Calculated properties

As measured, unstrained Mg (hcp, P63/mmc) has a highest zone-centre phonon of 7.23 THz (290 K, Γ3+ mode, from force-constant fit to measured phonon data). Calculations on hcp Mg (P63/mmc) (+1.5% biaxial strain in the (10-10) plane) with PET-OMAD-S (machine-learned potential) (remark: without LO-TO splitting) yield a highest zone-center phonon frequency of 237 cm⁻¹.
With PBEsol, we obtain for α-rhombohedral elemental boron (under biaxial strain of -2% in the (0001) plane) (remark: without LO-TO splitting) a highest zone-center phonon frequency of 1210 cm⁻¹.
Calculations on NbTiN₂ (P4/nmm) with PET-MAD-S 1.6 (machine-learned potential) (remark: without LO-TO splitting) yield a highest zone-center phonon frequency of 570 cm⁻¹.
With PET-MAD-S 1.6 (machine-learned potential), we obtain for Ti₂NbVN₄ (Cmmm) (remark: without LO-TO splitting) a highest zone-center phonon frequency of 596 cm⁻¹.
Calculations on Pb₂MgS₂Se (P3̄m1) with PBEsol (remark: without LO-TO splitting) yield a highest zone-center phonon frequency of 246 cm⁻¹.
Calculations on calcite lutetium orthoborate with PBEsol (remark: without LO-TO splitting) yield a highest zone-center phonon frequency of 1230 cm⁻¹.
With LDA, we obtain for lithium magnesium nitride (F4̄3m) (remark: without LO-TO splitting) a highest zone-center phonon frequency of 509 cm⁻¹.
With PET-OMAD-S (machine-learned potential), we obtain for Pb2HgTe3 (P-3m1) (remark: without LO-TO splitting) a highest zone-center phonon frequency of 108 cm⁻¹.
With LDA, we obtain for NiAs-type PtSn (P6₃/mmc) (external pressure of 6 GPa) (remark: without LO-TO splitting) a highest zone-center phonon frequency of 212 cm⁻¹.
Calculations on ScCu2Al (Fm-3m) with PBEsol (remark: without LO-TO splitting) yield a highest zone-center phonon frequency of 287 cm⁻¹.
Calculations on CoAuAl₂ (Fm3̄m) with PBEsol (remark: without LO-TO splitting) yield a highest zone-center phonon frequency of 298 cm⁻¹.
Experiment gives unstrained CaF2 (fluorite, Fm-3m) a highest zone-centre phonon of 323 cm⁻¹ (single crystal, 300 K, Raman spectroscopy). Calculations on alpha-calcium difluoride (under biaxial strain of -3% in the (001) plane) with PBEsol (remark: without LO-TO splitting) yield a highest zone-center phonon frequency of 356 cm⁻¹.
Calculations on TiTaSi₂ (P4/mmm) with PBEsol (remark: without LO-TO splitting) yield a highest zone-center phonon frequency of 354 cm⁻¹.
Calculations on zirconium disilicide (Cmcm) with PBEsol (remark: without LO-TO splitting) yield a highest zone-center phonon frequency of 447 cm⁻¹.
Calculations on L1₁-ordered PtCu (under biaxial strain of +3% in the (0001) plane) with r2SCAN (remark: without LO-TO splitting) yield a highest zone-center phonon frequency of 242 cm⁻¹.
With PET-OMAD-S (machine-learned potential), we obtain for ZrSiO (P4/nmm) (remark: without LO-TO splitting) a highest zone-center phonon frequency of 523 cm⁻¹.